Crystal; Space group; Case; expt.; Theory; Remark; Result
LaAuGe; P6_3mc, hexagonal; +1.6% uniaxial strain along [0001]; -; r2SCAN meta-GGA; doubtful; N(E) within ~0.2 eV of E_F 0.246 states/eV per atom
antifluorite Li2Se; Fm-3m; -; -; DFT (PBE); -; calculated E_g (direct) 3.524 eV
AuCuAl2; P3m1, trigonal; -; -; DFT (PBEsol); without LO-TO splitting; highest optical phonon frequency at Γ 340 cm-1
InAl2N3; I-4m2, tetragonal; -; -; PET-OMAD-S (machine-learned potential); -; E_f -0.94 eV atom⁻¹
GaBP2; P3m1, trigonal; -; -; PET-MAD-S 1.6 (machine-learned potential); -; lowest optical-branch frequency at the BZ center (negative for an imaginary mode) 134.2 cm-1
Sc2AlN3; I4/mmm, tetragonal; +4.5% uniaxial strain along [001]; -; TASK; -; calculated E_g (direct) 1.203 eV
WMo3; P4/mmm, tetragonal; -; -; r2SCAN meta-GGA; -; room-temperature resistivity 6.4 micro-ohm cm
Mo2CoNi; Pmmm, orthorhombic; -; -; DFT (PBE); -; "N(E) within ~0.2 eV of E_F 0.772 states/eV per atom; average electron speed at the Fermi level 3.548 10⁵ m/s"
CaCN2; R-3m, rhombohedral; -; -; DFT (PBEsol); -; conduction-band effective mass 0.60 m_0
AlB2N3; Cmc2_1, orthorhombic; -; -; DFT (PBEsol); -; bulk modulus K 308 GPa
rock-salt PbTe; Fm-3m, cubic; +0.5% biaxial strain in the (001) plane; -; GFN1-xTB (tight binding); -; "E(ε) − E(0) 1.464 meV atom⁻¹; average in-plane stress (σ_xx + σ_yy)/2 (tensile > 0) 1.491 GPa"
zinc-blende ZnS; -; +0.5% uniaxial strain along [111]; -; DFT (PBEsol); -; "E(ε) − E(0) 0.139 meV atom⁻¹; σ_uniaxial (tensile > 0) 0.603 GPa"
Al3PSb2; P3m1; -; -; PET-OMAD-S (machine-learned potential); without LO-TO splitting; highest optical phonon frequency at Γ 407 cm-1
TiNbC; P3m1; -; -; PET-OMAD-S (machine-learned potential); doubtful: the cell is unstable against strain in DFT; bulk modulus K 163 GPa
MgCdAg2; P4/mmm; -; MgCdAg2 (Fm-3m): volume 18.29 Å³/atom (diffraction); PET-OMAD-S (machine-learned potential); -; mean atomic volume 17.9 Å³ per atom
Pb2NH; R-3m, rhombohedral; -; -; vdW-DF2; -; lowest optical-branch frequency at the BZ center (negative for an imaginary mode) -241.2 cm-1
Al2PSb; P3m1, trigonal; -4.5% biaxial strain in the (0001) plane; -; PBE+D3(BJ); -; mean atomic volume 22.7 Å³ per atom
Al; Fm-3m; +2% uniaxial strain along [001]; unstrained Al (Fm-3m): resistivity 2.655 μΩ cm (293 K, 99.96% pure); r2SCAN meta-GGA; -; room-temperature resistivity 2.2 micro-ohm cm
δ-WN; P-6m2, hexagonal; on the lattice of WC; -; r2SCAN meta-GGA; -; "N(E) within ~0.2 eV of E_F 0.493 states/eV per atom; average electron speed at the Fermi level 7.162 10⁵ m/s; Drude plasma energy ħω_p averaged over directions 8.078 eV; in-plane Drude plasma frequency 7.768 eV; intraband plasma frequency ω_p (E ∥ c) 8.665 eV; mean ρ_0 × λ over crystal directions 5.611 10⁻¹⁶ Ω m²"
Sn2GeSi; P-4m2, tetragonal; +2.4% biaxial strain in the (001) plane; -; SevenNet-l3i5 (machine-learned potential); -; "E(ε) − E(0) 7.556 meV atom⁻¹; average in-plane stress (σ_xx + σ_yy)/2 (tensile > 0) 1.760 GPa"
VFeBi; F-43m, cubic; -; -; PET-OMat-S (machine-learned potential); -; E_f 0.24 eV atom⁻¹
RuPd3; Pm-3m; -; -; PET-OMAD-S (machine-learned potential); -; "G_H 99.26 GPa; VRH Young's modulus 259.4 GPa; highest zone-center phonon frequency of the computed cell 225.4 cm-1; mixing enthalpy (reference states: Pd and Ru, both in space group Fm-3m) 191.8 meV atom⁻¹; Voigt-Reuss-Hill Poisson ratio ν_VRH 0.307; polycrystalline longitudinal elastic wave velocity v_l 5.379 km s⁻¹"
HfSiC2; R3m, rhombohedral; -2% uniaxial strain along [0001]; -; MACE-MPA-0 (machine-learned potential); -; mean atomic volume 13.4 Å³ per atom
zinc-blende ZnSe; F-43m; -2% biaxial strain in the (111) plane; -; PET-OMat-S+D3(BJ) (machine-learned potential); -; lowest optical-branch frequency at the BZ center (negative for an imaginary mode) 218.1 cm-1